Calculated properties

Compound & Space group & Case & observed & Functional & Remark & Result \\
\hline
TiV5 & C2/m & zirconium substitutional on titanium, sublattice concentration 1/4 & - & optB88-vdW & doubtful: it includes the strain energy of another functional's geometry & substitution energy E_sub 0.52 eV \\
TiFe2Si & Fm-3m & (110) surface, 6.0 Å film & - & r2SCAN+rVV10 & doubtful & E_surf 3.32 J/m² \\
Sr3La4O9 & R3 & - & - & MACE-MPA-0 (machine-learned potential) & - & mean atomic volume 18.9 Å^3/atom \\
MgY2HfO6 & P21/c & - & - & MS0 & - & average electron effective mass 1.22 mₑ \\
CdZn3S3Te & Cm & neutral Cd interstitial, 32-atom cell, from the pure elements & - & PET-MAD-S 1.6 (machine-learned potential) & - & defect formation energy 2.69 eV \\
Ti3SnC & Cmcm & neutral Ti vacancy (15-fold site), 30-atom cell & - & hybrid DFT (HSE06) & - & N(E) within ~0.4 eV of EF 0.506 states/eV per atom \\
SrGa2S4 & I422 & - & - & r2SCAN+D3(BJ) & - & median optical transition energy E_med 6.787 eV \\
V3WAl2C2 & P3m1 & neutral W vacancy, 32-atom cell, from the pure elements & - & DFT (LDA) & doubtful: it includes the strain energy of another functional's geometry & defect formation energy 2.41 eV \\
Hf3Ta2NbC6 & P-3m1 & titanium substitutional on hafnium (site 2 of 2), sublattice concentration 1/9 & - & DFT (PBEsol) & - & substitution energy E_sub 0.30 eV \\
KTl4Br5 & Immm & selenium substitutional on bromine (site 1 of 3), sublattice concentration 1/15 & - & DFT (r2SCAN) & - & a-axis lattice constant 4.658 Å; lattice constant b 6.632 Å; cell parameter along the c axis 23.51 Å; average distance from the dopant site to its 6 nearest neighbors 3.146 Å; volumetric strain based on volume per atom -2.010 % \\
V8Ni (100) & I4/mmm & 8.7 Å thin film & - & hybrid DFT (HSE06) & doubtful: it includes the strain energy of another functional's geometry & E_surf 3.19 J/m² \\
InAlSe2 & C2/c & (001) surface, 9.8 Å film & - & DFT (r2SCAN) & - & E_surf 0.46 J/m² \\
Co5Ni2Al5 & C2 & neutral cobalt-site vacancy (next to 2 Al, 8 Co and 2 Ni), 36-site supercell & - & hybrid DFT (HSE06) & doubtful: the cells may be in different spin or electronic states, so their differences needn't come from the stated change & N(E) within ~0.4 eV of EF 0.237 states/eV per atom; spin polarization around the Fermi energy -25.32 %; net spin magnetization integrated over the cell 25.33 μ_B; largest local magnetic moment (spin contribution) 1.983 μ_B \\
CeAgAs2 & P4/nmm & - & CeAgAs2 (orthorhombic ordered variant of HfCuSi2 type, Pbcm): saturation moment per atom 0.3 μB (single crystal, in a saturating field, 2 K, isothermal magnetisation) & DFT (LDA) & - & total magnetic moment per atom 0.06 μ_B/atom \\
NbMoCo8Al2 & P3m1 & neutral cobalt-site vacancy (site 1 of 4), 36-site supercell & - & DFT (r2SCAN) & - & N(E) within ~0.4 eV of EF 0.916 states/eV per atom; spin polarization around the Fermi energy -38.81 %; net spin magnetization integrated over the cell 41.04 μ_B; largest local magnetic moment (spin contribution) 1.837 μ_B \\
Pb4SnS2Se3 (010) & Cm & 8.5 Å thin film & - & hybrid DFT (HSE06) & - & ionization energy 4.77 eV \\
TiNi3Zn2 (10-10) & P-3m1 & 3.5 Å thin film & - & DFT (r2SCAN) & - & WF 3.72 eV \\
fluorite-type PtSn2 & Fm-3m & lead substitutional on platinum, sublattice concentration 1/8 & - & DFT (LDA) & doubtful: it includes the strain energy of another functional's geometry & substitution energy E_sub 3.17 eV \\
TaRuB & Pmma & neutral ruthenium-site vacancy (3-fold site), supercell size: 36 atoms, reference: pure elements & - & SOGGA11 & doubtful: it includes the strain energy of another functional's geometry & defect formation energy 1.58 eV \\
ZrNbAlC & P63mc & - & - & LDA (VWN) & - & N(E) within ~0.4 eV of EF 0.363 states/eV per atom \\
HfAu6In & C2/m & neutral Au-on-In antisite, 32-atom cell, from the pure elements & - & PET-OMat-S (machine-learned potential) & - & defect formation energy 0.39 eV \\
LuNi (010) & Pnma & 8.0 Å thin film & - & SOGGA & - & N(E) within ~0.2 eV of EF 0.725 states/eV per atom \\
PtTeCl2 & - & neutral tellurium-on-platinum antisite in a sheet, 32-site supercell & - & DFT (r2SCAN) & - & ionization energy 6.94 eV \\
Hf2PdAu3 & P4mm & - & - & DFT (PBEsol) & - & K0 182 GPa \\
MgCd4S3Se2 & P1 & - & - & hybrid DFT (HSE06) & - & calculated widest DOS gap near the Fermi level EF 2.183 eV; calculated HOMO-LUMO gap 2.183 eV \\
Sr2Zn4Ga3Ge & C222 & neutral Ge-on-Ga antisite (4-fold site), 30-atom cell & - & r2SCAN+D3(BJ) & - & N(E) within ~0.4 eV of EF 0.319 states/eV per atom \\
CsHS (101) & I4/m & 18.0 Å thin film & - & AM05 & doubtful: it includes the strain energy of another functional's geometry & E_surf 0.17 J/m² \\
SnSSe & R3m & neutral selenium-site vacancy (site 1 of 2), 24-site supercell & SnSSe (alloy, P-3m1): band gap 1.59 eV (nanostructure, diffuse reflectance) & r2SCANh & - & calculated widest DOS gap near the Fermi level EF 1.062 eV; calculated HOMO-LUMO gap 1.062 eV \\
ordered Ba0.5Ca1.5Ge & Pmc21 & - & - & HISS+SOC & - & calculated E_gap 0.81 eV \\
Ir2Co3Ag & P3m1 & (11-20) surface, 4.0 Å film & - & hybrid DFT (HSE06) & - & total magnetic moment per atom 1.23 μ_B/atom \\
AsP5 & - & free-standing 2D crystal & - & hybrid DFT (HSE06) & doubtful & ionization energy 5.54 eV \\
Cu8P & I4/mmm & - & - & PET-MAD-S 1.6 (machine-learned potential) & - & mean atomic volume 11.6 Å^3/atom \\